With r²SCAN+rVV10, we obtain for Sr14Nb6O29 [P1, No. 1] a shear modulus μ of 44 GPa and a modulus of elasticity of 115 GPa.

With Boltzmann equation in r²SCAN, with Cr's mass set to 27, we obtain for spinel CoCr2O4 [Fd-3m] (temperature: 300, mass of: Cr, mass: 27.0) (remark: without scattering by spins) an orientation-averaged phonon thermal conductivity at 300 K from the Boltzmann transport equation using r²SCAN and a modified mass for one element of 47.47 W/(m K), a largest eigenvalue of κ_lat (r2SCAN, phonon BTE, T = 300 K, one element's mass altered) of 47.47 W/(m K), a minimum over directions of the lattice thermal conductivity κl at 300 K from r2SCAN Boltzmann transport with mass substitution on one element of 47.47 W/(m K), a κL,max/κL,min at 300 K (r²SCAN, BTE, mass of one element modified) of 1.00, a r2SCAN BTE isotope-pure κph at T = 300 K, averaged over directions, with one element assigned a different mass of 47.67 W/(m K) and a κL along a at 300 K (BTE, r2SCAN, one element's mass modified) of 47.47 W/(m K).

Calculations on Ca4SiP4 [P-43n] with r²SCAN+rVV10 yield a K0 of 63 GPa.

Calculations on Sc9Al3O2 [P-3m1, No. 164] with DFT-r2SCAN yield a shear modulus μ of 58 GPa and a modulus of elasticity of 143 GPa.

With G0W0 with spin-orbit coupling, we obtain for Ga2Te3 [Cc, No. 9] a calculated VBM–CBM gap of 1.43 eV. Measurements on Ga2Te3 (sphalerite type, F-43m) find a band gap of 1.1 eV.

Calculations on SmBi2TiNbO9 [P21, No. 4] with HSEsol (remark: 4f levels left out) yield a calculated Eg^dir of 3.99 eV and a calculated energy gap including spin-orbit interaction of 3.94 eV.

Calculations on Li2Ti6O13 [C2/m, No. 12] with r²SCANh yield a magnetic moment of 0.00 μB/atom.

With DFT-r2SCAN, we obtain for ZrNi3Ga2 [P6/mmm, No. 191] a width of the spectral range with hyperbolic behavior of 0.00 eV, a C* (CIE L*C*h) of 5, a L* value of 76.3, an a* value of 2, a b* of 5 and a lowest principal plasma energy of 2.04 eV.

With Boltzmann equation in PBEsol, we obtain for HgBeTe2 [I-42d, No. 122] (temperature: 300) an average phonon thermal conductivity at 300 K from Boltzmann transport with the PBEsol functional of 2.22 W/(m K), a PBEsol Boltzmann-transport lattice thermal conductivity κl along the lowest-κ direction at 300 K of 2.02 W/(m K), a κL,max/κL,min at 300 K from the PBEsol phonon BTE of 1.15, an average phonon linewidth-to-frequency ratio at 300 K from the Boltzmann transport equation with PBEsol of 1.82 % and a coherence fraction κC/κL at 300 K (PBEsol, BTE) of 3.55 %.

Calculations on SrMnTeO6 [P312] with Boltzmann equation in r²SCAN+U (remark: without scattering by spins) yield a κ_lat anisotropy ratio (max/min) at 300 K from BTE calculations using r2SCAN with a Hubbard U correction of 2.17, a minimum over directions of the lattice thermal conductivity κl at 300 K from Boltzmann transport using r2SCAN with a Hubbard U correction of 5.77 W/(m K) and a κl,avg (300 K, phonon BTE, r2SCAN+U) of 10.28 W/(m K).

Calculations on a Sn4As3(10-17) slab [R-3m, No. 166] with r²SCAN+rVV10 yield a workfunction of 4.22 eV.

With DFT-r2SCAN, we obtain for Heusler Pd2MnSb [Fm-3m] a largest local moment of 4.26 μ_B, a volume magnetization μ0M of 0.78 T, a magnitude of the spin polarization at the Fermi level of 8 % and an E(lowest non-FM order) − E(FM) of 24 meV per magnetic atom. Measurements on it find an ordered moment of 4.4 μB (for Mn, magnetic and neutron diffraction study) and a saturation moment per atom of 1.1 μB (L2_1 Heusler).